Formula  Space group  System  Functional  Remark  Result  experiment
Zr2Se3S  Cm, No. 8  ultrathin sheet, 1 ML  PBE0@PBE  -  computed bandgap energy 1.96 eV  -
MgLu2S4  I41/amd  Ag substituting for Mg, 1 in 4  GGA-PBEsol  -  substitution energy 3.53 eV  -
Al2AsP  P-4m2, No. 115  -  GGA-PBEsol  -  formation energy referenced to the F-43m phases of AlP and AlAs 6.868 meV per atom  -
NiAgAl2  R-3m, No. 166  (11-20) face, 5.6-Å-thick slab  MACE-MPA-0 (machine-learned potential)  -  surface energy per unit area 1.08 J/m2  -
rutile TiO2  P42/mnm, No. 136  (001) face, 5.9-Å-thick slab  vdW-DF  -  computed minimum direct energy gap 2.663 eV  bulk TiO2 (rutile, P42/mnm): smallest direct gap 3.2 eV
rhombohedral LiNbO3  R3c, No. 161  -  RPBE  -  cell volume per atom 11.3 Å³/atom  volume 10.55 Å³/atom (diffraction)
SnGe2SeTe2  P3m1  -  DFT-LDA  -  formation energy -0.20 eV atom⁻¹  -
CsCl-type MgAg  -  substitutional indium on the magnesium site, 1 out of 16  GGA-PBE  -  substitution energy 0.32 eV  -
Ba2SrHf2TiO9  Cmmm, No. 65  -  PBEsol+U  -  cell volume per atom 13.6 Å³/atom  -
Ru3Ga  P63/mmc, No. 194  -  GGA-PBEsol  -  average DOS within approximately ±0.2 eV of the Fermi level 1.423 states/eV per atom  -
Ge3Si3N8  Pm, No. 6  neutral nitrogen monovacancy (site 7 of 8), supercell size: 28 atoms, reference: pure elements  PET-OMat-S (machine-learned potential)  -  E_form 2.17 eV  -
alpha-TiCl3  -  substitutional tin on the titanium site, dopant: Sn, 12.5%  rev-vdW-DF2  -  average DOS within approximately ±0.4 eV of the Fermi level 0.542 states/eV per atom; spin polarization P close to the Fermi level 86.91 %; net spin magnetisation per cell 6 μB; maximum spin magnetic moment on a single atom 0.815 μB  -
YSc2In2N5  Cm, No. 8  neutral scandium monovacancy (site 2 of 2), supercell of 30 atoms  TPSS  doubtful: the moment doesn't fit the electron count, so bands are partly filled on this k-mesh  net spin magnetisation per cell 2.383 μB; maximum spin magnetic moment on a single atom 0.246 μB  -
Cd3Zn3S5Te  P3m1, No. 156  neutral zinc antisite on the cadmium site (site 3 of 3), supercell of 36 atoms  r²SCAN  -  computed largest eigenvalue gap in the neighborhood of the Fermi level 0.564 eV; computed electronic gap between occupied and empty levels 0.564 eV  -
MgZnSn2O6  R3, No. 146  -  rigid-ion Morse (force field)  -  cell volume per atom 11.3 Å³/atom  -
Al2TaVO8  Cm  -  GGA-PBEsol  -  lattice parameter a 12.00 angstrom; unit-cell edge length b 3.697 angstrom; unit-cell edge length c 6.393 angstrom  -
MoTe4Br  P-1, No. 2  ultrathin sheet, 2-layer stack  r2SCAN+D3(BJ)  -  average nearest-neighbor distance ⟨d_NN⟩ 2.756 angstrom; thickness d from the bottommost to the topmost atom 11.19 angstrom; mean interlayer distance 6.656 angstrom  -
MoWO6  P4mm, No. 99  -  MACE-MPA-0 (machine-learned potential)  -  cell volume per atom 14.6 Å³/atom  -
CoCuAl2  Pmn21  (100) surface, 6.2 Å film  GGA-PBEsol  -  average nearest-neighbor distance ⟨d_NN⟩ 2.432 angstrom; vertical distance between the film's topmost and bottommost nuclei 4.398 angstrom; minimum distance between any two atoms 2.333 angstrom  -
HfGeO4  Cmmm, No. 65  substitutional boron on the germanium site, -0.8% biaxial strain in the (010) plane (indexed on the ordered cell), 1 in 4  GGA-PBEsol  -  lattice parameter a 6.448 angstrom; unit-cell edge length b 6.743 angstrom; unit-cell edge length c 3.019 angstrom; average nearest-neighbor distance at the 6-coordinate dopant site 2.096 angstrom; atomic volume change ΔΩ/Ω_0 1.605 %  -
InSbSe3  R3m, No. 160  ultrathin sheet, 2-layer stack  PET-MAD-S 1.6+D3(BJ) (machine-learned potential)  -  cleavage energy E_cl 0.41 J/m2  -
B2 MgSc  Pm-3m, No. 221  (110) face, 12.6-Å-thick slab  GGA-PBEsol  -  work function Φ 3.84 eV  -
TaSnSe4  P-3m1  neutral Cu interstitial, 24-atom cell, from the pure elements  SevenNet-l3i5 (machine-learned potential)  doubtful: it includes the strain energy of another functional's geometry  E_form 0.42 eV  -
Ga2SeS  P63mc, No. 186  ultrathin sheet, 4-layer stack  r2SCAN+D3(BJ)  doubtful  CBM depth below vacuum 4.60 eV  -